{"formula": "tetragonal CdGa2Hf", "sg": "P4/mmm", "xc": "MACE-MPA-0 (machine-learned potential)", "volume per atom [Å3/atom]": 18.3}
{"formula": "α-B2Mo", "xc": "rev-vdW-DF2", "volume per atom [Å3/atom]": 8.8, "measured": "volume = 8.14 Å³/atom (diffraction)"}
{"formula": "monoclinic Hg9Mg2S6Te6Zn", "sg": "Cm", "xc": "PET-OMAD-S (machine-learned potential)", "volume per atom [Å3/atom]": 28.9}
{"formula": "rhombohedral InNaO2", "sg": "R-3m", "case": "-1.6% [1-100] uniaxial strain", "xc": "DFT-PBEsol", "volume per atom [Å3/atom]": 12.4}
{"formula": "tetragonal Ag2AlBSe4", "sg": "I-4", "xc": "vdW-DF2", "volume per atom [Å3/atom]": 24.4}
{"formula": "Cu2Ag7", "sg": "P-31m", "case": "at 6 GPa", "xc": "DFT-HSE06", "volume per atom [Å3/atom]": 15.7}
{"formula": "tetragonal Fe2NNiPt", "sg": "P4/mmm", "case": "external pressure of 15 GPa", "xc": "DFT-PBEsol", "volume per atom [Å3/atom]": 10.3}
{"formula": "rhombohedral In2O6SnSr", "sg": "R-3", "case": "(0001) biaxial strain, ε = +0.5%", "xc": "DFT-PBEsol", "volume per atom [Å3/atom]": 15.7}
{"formula": "NiAs-type SeTi", "sg": "P63/mmc", "xc": "DFT-HSE06", "volume per atom [Å3/atom]": 16.7, "measured": "volume = 17.06 Å³/atom (diffraction)"}
{"formula": "monoclinic La6O6PSb", "sg": "Cm", "xc": "DFT-r2SCAN", "volume per atom [Å3/atom]": 21.5}
{"formula": "monoclinic Al2Mg3P4", "sg": "C2/c", "xc": "r2SCAN+D3(BJ)", "volume per atom [Å3/atom]": 19.3}
{"formula": "cubic LuRu", "sg": "Pm-3m", "xc": "DFT-PBEsol", "volume per atom [Å3/atom]": 17.8, "measured": "volume = 18.45 Å³/atom (diffraction)"}
{"formula": "tetragonal Cl6KRbTi", "sg": "I-4", "xc": "PET-OMAD-S+D3(BJ) (machine-learned potential)", "volume per atom [Å3/atom]": 24.3}
{"formula": "orthorhombic Mn2N3Sr", "sg": "Cmcm", "xc": "DFT-r2SCAN", "volume per atom [Å3/atom]": 13.8}
{"formula": "rhombohedral Sb4Te3", "sg": "R-3m", "xc": "rev-vdW-DF2", "volume per atom [Å3/atom]": 32.2}
{"formula": "monoclinic Co2Hf4NiPt", "sg": "Pm", "case": "external pressure of 5 GPa", "xc": "DFT-PBEsol", "volume per atom [Å3/atom]": 15.7}
{"formula": "monoclinic Ge3Se2Sn3Te4", "sg": "Cm", "xc": "r2SCAN+rVV10", "volume per atom [Å3/atom]": 28.2}
{"formula": "T′-type La3Ni2O6", "case": "(001) biaxial strain, ε = +1.2%", "xc": "DFT-PBEsol", "volume per atom [Å3/atom]": 13.6, "measured": "unstrained La3Ni2O6 (I4/mmm): volume = 13.83 Å³/atom (298 K, diffraction)"}
{"formula": "cubic ordered Mg0.25Zn0.75Se", "sg": "P-43m", "xc": "DFT (LDA)", "volume per atom [Å3/atom]": 23.2}
{"formula": "cubic AuF6Zr", "sg": "Fm-3m", "xc": "DFT-r2SCAN", "volume per atom [Å3/atom]": 19.3}
{"formula": "Li2SiWO6", "sg": "R3", "xc": "DFT-r2SCAN", "volume per atom [Å3/atom]": 9.7}
{"formula": "CsAuF6", "sg": "R-3", "xc": "PET-MAD-S 1.6 (machine-learned potential)", "volume per atom [Å3/atom]": 17.8}
{"formula": "CTe2", "sg": "P42/mnm", "xc": "rVV10", "volume per atom [Å3/atom]": 35.1}
{"formula": "orthorhombic O8PSc2Ta", "sg": "Cmmm", "case": "external pressure of 6 GPa", "xc": "DFT-PBEsol", "volume per atom [Å3/atom]": 10.3}